DFT results

CrFeCo2N4 (Cm), biaxially strained by -1% in the (001) plane
functional: r2SCAN meta-GGA
maximum first-shell N–neighbour separation r_max: 1.876 Å
strain perpendicular to the (001) plane: 1.348 %

PbBi (P4/mmm), -1% biaxial strain in the (110) plane
functional: GGA-PBE
remark: doubtful: the k-mesh, or the interpolation on it, may be too coarse
a-axis length: 3.545 Å
c-axis length: 5.121 Å
mean nearest-neighbor separation: 3.545 Å
shortest center-to-vertex distance in the Pb coordination polyhedron: 3.545 Å
maximum first-shell Pb–neighbour separation r_max: 3.606 Å
strain perpendicular to the (110) plane: 1.605 %

ZrTaSiGe (Pmn21)
functional: PET-OMat-S (machine-learned potential)
volume per atom: 18 Å3/atom

alpha-cristobalite silica, at a pressure of 6 GPa
functional: PBE+D3(BJ)-ATM
volume per atom: 11 Å3/atom
experiment: SiO2 (P41212) at ambient pressure: volume 14.35 Å³/atom (diffraction)

alpha-PtO2 (P-3m1), +1.2% biaxial strain in the (0001) plane
functional: DFT-LDA
ΔE vs. the undeformed cell: 4.601 meV/atom
⟨σ∥⟩ (tension positive): 5.720 GPa

LiAuS (Fddd)
functional: PBE+D3(BJ)
remark: without LO-TO splitting
top zone-centre optical mode: 393 cm⁻¹

pyrite titanium dioxide
functional: GW (G0W0@PBE)
calculated VBM–CBM gap: 2.6 eV
experiment: TiO2 (phase not stated): band gap 3.0 eV (bulk)

Na2AgI3 (P-3m1), -0.8% biaxial strain in the (0001) plane
functional: SevenNet-0 (machine-learned potential)
ΔE vs. the undeformed cell: 0.292 meV/atom
⟨σ∥⟩ (tension positive): -0.192 GPa